DFT results

Task: estimate the r2SCAN meta-GGA result for Sr7Ti2Ta4O21 (strontium titanium tantalum oxide) (space group P1) (non-spin-polarized).
Answer: ρ 6.59 g/cm3 and cohesive energy 6.68 eV per atom

Task: estimate the r2SCAN meta-GGA result for La2MoO6 (lanthanum molybdenum oxide) (space group P-1).
Answer: net spin moment 0.0 Bohr magnetons per atom

Q: What does r2SCAN meta-GGA give for CuGaAl4O8 (copper gallium aluminum oxide) (space group F-43m)?
A: The cell volume per atom is 9 Å^3/atom.

Q: What does r2SCAN meta-GGA give for VMn2C (vanadium manganese carbide) (space group Pnma)?
A: The ρ is 7.10 g/cm3, the energy relative to the most stable decomposition products is 200 meV atom⁻¹, the cohesive energy is 4.81 eV per atom and the Fermi-level density of states is 0.45 per eV per atom.

Task: estimate the r2SCAN meta-GGA result for Ag2NbO3 (silver niobium oxide) (space group P-3).
Answer: E_f -1.7 eV per atom

Task: estimate the r2SCAN meta-GGA result for Li2Ti2NbN5 (space group C2/c) (no spin).
Answer: E_f -1.4 eV per atom

Q: What does r2SCAN+rVV10 give for BiCd2Mn2InTe4 (space group Imm2)?
A: The E_f is -0.4 eV per atom.

Task: estimate the the RPA on formation and cohesion (on r2SCAN's orbitals) result for Si4ON5H (space group Cm).
Answer: RPA formation energy -1.35 eV per atom and cohesive energy in the random-phase approximation 5.57 eV per atom

Q: What does r2SCAN+rVV10 give for Ga3P4 (gallium phosphide) (space group Cm)?
A: The net spin moment is 0.0 Bohr magnetons per atom.

Task: estimate the r2SCAN+rVV10 result for HgReO3 (mercury rhenium oxide) (space group Pmma) (non-spin-polarized).
Answer: E_f -1.4 eV per atom

Task: estimate the r2SCAN+rVV10 result for gallium monoxide (GaO) (space group Pnnm).
Answer: bulk modulus B0 36 GPa

Experimentally, BiO2 (C2/c) has a volume of 13.98 Å³/atom (diffraction).
Q: What does r2SCAN meta-GGA give for bismuth dioxide (BiO2) (space group C2/c)?
A: The cell volume per atom is 14 Å^3/atom.

Task: estimate the r2SCAN meta-GGA result for YCo3Ti2N4 (yttrium cobalt titanium nitride) (space group C2/m).
Answer: E_f -1.1 eV per atom

Task: estimate the r2SCANh result for TaNb2N5 (tantalum niobium nitride) (space group C2/m).
Answer: cell volume per atom 13 Å^3/atom

Experiment gives Ca2Sn (Pnma) a density of 3.47 g/cm³ (single crystal, 273 K).
Task: estimate the r2SCAN meta-GGA result for dicalcium stannide (Ca2Sn) (space group Pnma).
Answer: ρ 3.45 g/cm3, energy relative to the most stable decomposition products -64 meV atom⁻¹ and cohesive energy 3.24 eV per atom

Task: estimate the HSE06 hybrid DFT result for Cs2Cu2TiTe4 (cesium copper titanium telluride) (space group C222).
Answer: computed energy gap 1.6 eV